compound, space group, measured, method, remark, result
Sr-Pt-Al compound Sr₃Pt₃Al, "Cmcm, no. 63", -, r2SCAN meta-GGA, -, density of states at the Fermi level with spin-orbit coupling 0.44 per eV per atom
yttrium arsenide (Y₂As), "Cmcm, no. 63", -, r2SCAN+rVV10, -, magnetization M 0.2 Bohr magnetons per atom
Sm3Co3Ga, Cmcm, -, r2SCAN meta-GGA, 4f levels left out, computed E_g 0.0 eV
PdCrSbO6, P42nm, -, r2SCAN + spin-orbit coupling, -, Pd orbital moment for magnetization along the c axis 0.000 μB; Cr orbital moment for magnetization along the c axis -0.021 μB; orbital moment of Pd for a-axis magnetisation 0.003 μB; orbital moment of Cr for a-axis magnetisation -0.025 μB
Nb₉O₂₁(AsO₄), "C2, no. 5", -, r2SCAN meta-GGA, -, O 2p electron count per atom (filled states) 4.8; normalized first moment of the occupied O 2p projected density of states about the VBM -2.35 eV
Sr3Al2Ge4, C2/m, -, r2SCAN meta-GGA, -, stiffness matrix element C11 81.2 GPa; stiffness matrix element C12 33.5 GPa; stiffness matrix element C13 13.9 GPa; stiffness matrix element C22 96.1 GPa; stiffness matrix element C23 34.4 GPa; stiffness matrix element C33 93.2 GPa
calcium silver germanide (Ca₅Ag₄Ge), "P4/mmm, no. 123", -, r2SCAN meta-GGA, -, interband contribution to ε_2 at 0.5 eV 63; interband contribution to ε_2 at 0.75 eV 20; interband contribution to ε_2 at 1 eV 19; interband contribution to ε_2 at 1.25 eV 15; interband contribution to ε_2 at 1.5 eV 8.6; interband contribution to ε_2 at 2 eV 6.4
Ba₆In₂OF, "Fm-3m, no. 225", -, r2SCAN+rVV10, -, interband contribution to ε_2 at 0.5 eV 28; interband contribution to ε_2 at 0.75 eV 16; interband contribution to ε_2 at 1 eV 15; interband contribution to ε_2 at 1.25 eV 17; interband contribution to ε_2 at 1.5 eV 15; interband contribution to ε_2 at 2 eV 11
C₁₄H₁₈CdO₁₂S₂, "P-1, no. 2", -, r2SCAN+rVV10, -, shear modulus μ 9.5 GPa; Young's modulus E 25.3 GPa; Poisson ratio 0.34; density ρ 2.11 g/cm^3; modulus of hydrostatic compression 19.5 GPa; elastic anisotropy index Aᵁ 5.4
Ag-Au-Zn compound AgAu₅Zn₂, "Pbam, no. 55", -, r2SCAN meta-GGA, -, atomic volume 17 Å³ per atom
Nd2Te5, Cmcm, -, r2SCAN+rVV10, -, ε_1 at 633 nm 0.94; ε_2 at 633 nm 3.1
CaLa2CoSn, P4/mmm, -, r2SCAN meta-GGA, -, hyperbolic bandwidth 0.00 eV; average interband ε₂ between 800 and 2500 nm 34
Zr4Ti3, P63/m, -, r2SCAN meta-GGA, -, Zr 4d electron count per atom (filled states) 3.2; E_F-referenced center of mass of the occupied Zr 4d partial DOS -1.60 eV; Ti 3d electron count per atom (filled states) 2.8; E_F-referenced center of mass of the occupied Ti 3d partial DOS -1.31 eV
indium selenide (In₂Se₅), "C2/m, no. 12", -, r2SCAN+rVV10 shifted to the HSE06 gap, -, long-wavelength limit of the optical refractive index n_∞ 3.14; electronic part of the relative permittivity (ε_el) 9.84; n(589 nm) 3.95; Δn (long-wavelength limit) 0.815; 589 nm birefringence 1.770; threshold energy for direct absorption of 1 per micrometer 1.92 eV
B2 MgAg, -, volume 18.16 Å³/atom (diffraction), r2SCAN meta-GGA, -, atomic volume 18 Å³ per atom
TlH2PO3, Pna21, -, r2SCAN meta-GGA, -, stiffness matrix element C11 25.6 GPa; stiffness matrix element C12 8.1 GPa; stiffness matrix element C13 8.9 GPa; stiffness matrix element C22 24.1 GPa; stiffness matrix element C23 9.2 GPa; stiffness matrix element C33 16.1 GPa
NaLi2PS4, I-42m, -, r2SCAN shifted to the HSE06 gap, -, threshold energy for direct absorption of 1 per micrometer 4.39 eV; computed offset of the absorption onset above the band gap 0.81 eV; threshold energy for direct absorption of 10 per micrometer 5.26 eV; direct contribution to the absorption coefficient at 589 nm 0.00 per μm; ideal solar conversion efficiency of a 0.5 micron thick PV cell without phonon-assisted absorption 0.0 %
Ca₂Bi₂O₂S₃, "C2/m, no. 12", -, r2SCAN meta-GGA, -, mean Bader charge on calcium atoms 1.58 e; mean Bader charge on bismuth atoms 1.50 e; mean Bader charge on oxygen atoms -1.36 e; mean Bader charge on sulfur atoms -1.15 e
TiTaO4, Cmm2, -, HSE06 hybrid DFT, -, computed smallest direct gap 1.79 eV; computed fundamental gap including spin–orbit effects 1.75 eV
AcRh2Si, Cmcm, -, r2SCAN meta-GGA, -, interband contribution to ε_2 at 0.5 eV 36; interband contribution to ε_2 at 0.75 eV 33; interband contribution to ε_2 at 1 eV 29; interband contribution to ε_2 at 1.25 eV 31; interband contribution to ε_2 at 1.5 eV 25; interband contribution to ε_2 at 2 eV 19
Sr₂CoTeO₆, "P-1, no. 2", -, r2SCAN+U shifted to the HSE06 gap, -, long-wavelength limit of the optical refractive index n_∞ 1.95; electronic part of the relative permittivity (ε_el) 3.81; n(589 nm) 1.99; Δn (long-wavelength limit) 0.017; 589 nm birefringence 0.018; Abbe value 32
Ca-In-Sn compound Ca₈InSn₂, "C2/m, no. 12", -, r2SCAN meta-GGA, -, magnetization 0.052 T; P(E_F) 20 %
K₂Ga₂O(BO₃)₂, "P321, no. 150", -, r2SCAN meta-GGA, -, computed smallest direct gap 4.52 eV
barium strontium calcium sulfide (Ba₃Sr₂CaS₆), "C2/m, no. 12", -, r2SCAN+rVV10, -, enthalpy of formation -2.4 eV atom⁻¹